First-principles data

Q: What does DFT-HSE06 give for Ba5Zn4Cd2 in Amm2?
A: The calculated E$_{g}$ is 0.00 eV.

Task: estimate the DFT-r2SCAN result for a (110)-oriented slab of FeNi (film thickness ~9 Å, {100}-oriented with respect to the parent cubic axes).
Answer: calculated E$_{g}$ 0.00 eV

Q: What does HSE12+SOC give for HgPF$_{6}$Br in P1?
A: The calculated E$_{g}$ is 3.63 eV.

Q: What does HISS give for the Ga$_{2}$Co$_{2}$Sr (100) surface in P4/nmm (d$_{slab}$ = 4.2 Å)?
A: The calculated E$_{g}$ is 0.00 eV.

Q: What does DFT-HSE06 give for a (110)-oriented slab of Pt$_{4}$MoW (thickness ~8 Å, Fe replacing the outermost Mo atoms)?
A: The calculated E$_{g}$ is 0.00 eV.

Q: What does DFT-r2SCAN give for the (001) surface of CoPt4Cu5 in P-1 (11.3 Å film)?
A: The calculated E$_{g}$ is 0.00 eV.

Q: What does DFT-HSE06 give for the (100) surface of Nb5In2 in C2/m (5.0 Å film)?
A: The calculated E$_{g}$ is 0.00 eV.

Q: What does DFT (LDA) give for SnPb$_{3}$Te$_{2}$Se$_{2}$ in C2/m?
A: The calculated E$_{g}$ is 0.34 eV.

Q: What does DFT-PBEsol give for Mo$_{8}$NiCr$_{7}$B$_{8}$ in Cm?
A: The calculated E$_{g}$ is 0.00 eV.

Q: What does DFT-HSE06 give for a (010)-oriented slab of Ga$_{2}$Sr$_{2}$BaSi$_{2}$ (thickness: approx. 12 Å, indexing: ordered cell)?
A: The calculated E$_{g}$ is 0.00 eV.

Task: estimate the HISS result for GaRu$_{4}$Sc$_{5}$ in P4/mmm.
Answer: calculated E$_{g}$ 0.00 eV

Q: What does DFT-PBEsol give for ScCaB$_{4}$ in P6/mmm?
A: The calculated E$_{g}$ is 0.00 eV.

Q: What does DFT-r2SCAN give for the SnTi$_{2}$O$_{6}$ (10$\bar{1}$1) surface in P$\bar{3}$1m (d$_{slab}$ = 12.4 Å)?
A: The calculated E$_{g}$ is 2.80 eV.

Task: estimate the HISS result for the (110) surface of Nb3Au2 in I4/mmm (9.5 Å film).
Answer: calculated E$_{g}$ 0.00 eV

Task: estimate the PBEsol+D3(BJ) result for a free-standing 2D crystal of CdCl$_{2}$ in R$\bar{3}$m (thickness 1 layer).
Answer: calculated E$_{g}$ 4.05 eV
Measurements on bulk CdCl2 (R-3m) find a band gap of 6.4 eV (single crystal, near-normal-incidence reflectance).

Q: What does DD-r2SCANH give for BaSrAgSbO6 in I-4?
A: The calculated E$_{g}$ is 2.10 eV.

Task: estimate the r2SCAN+SOC result for the Bi$_{2}$Ag$_{2}$Ba (100) surface in P4/nmm (d$_{slab}$ = 4.9 Å) (remark: doubtful: the gap is so narrow that the bands may be crossed or inverted).
Answer: calculated E$_{g}$ 0.14 eV

Task: estimate the HSE12s result for the (110) surface of Zr2PdAl in P4/mmm (6.4 Å film).
Answer: calculated E$_{g}$ 0.00 eV

Q: What does DFT-HSE06 give for the BaSrZn$_{2}$SiSn (11$\bar{2}$0) surface in P3m1 (d$_{slab}$ = 4.4 Å)?
A: The calculated E$_{g}$ is 0.86 eV.

Q: What does DFT-HSE06 give for the SnCdGe$_{2}$O$_{6}$ (001) surface in C2/c (d$_{slab}$ = 10.5 Å)?
A: The calculated E$_{g}$ is 2.66 eV.

Task: estimate the RS-DDH result for InAl$_{3}$Ge$_{4}$O$_{14}$ in R$\bar{3}$m.
Answer: calculated E$_{g}$ 4.66 eV

Task: estimate the DFT-r2SCAN result for the Sc$_{6}$Mg$_{2}$O (111) surface in Fm$\bar{3}$m (d$_{slab}$ = 15.6 Å).
Answer: calculated E$_{g}$ 0.00 eV

Task: estimate the HISS result for the InRh$_{2}$Ta$_{2}$ (101) surface in I4/mmm (d$_{slab}$ = 9.3 Å).
Answer: calculated E$_{g}$ 0.00 eV

Task: estimate the DFT-HSE06 result for the AlPd$_{2}$ (001) surface in Pnma (d$_{slab}$ = 11.7 Å).
Answer: calculated E$_{g}$ 0.00 eV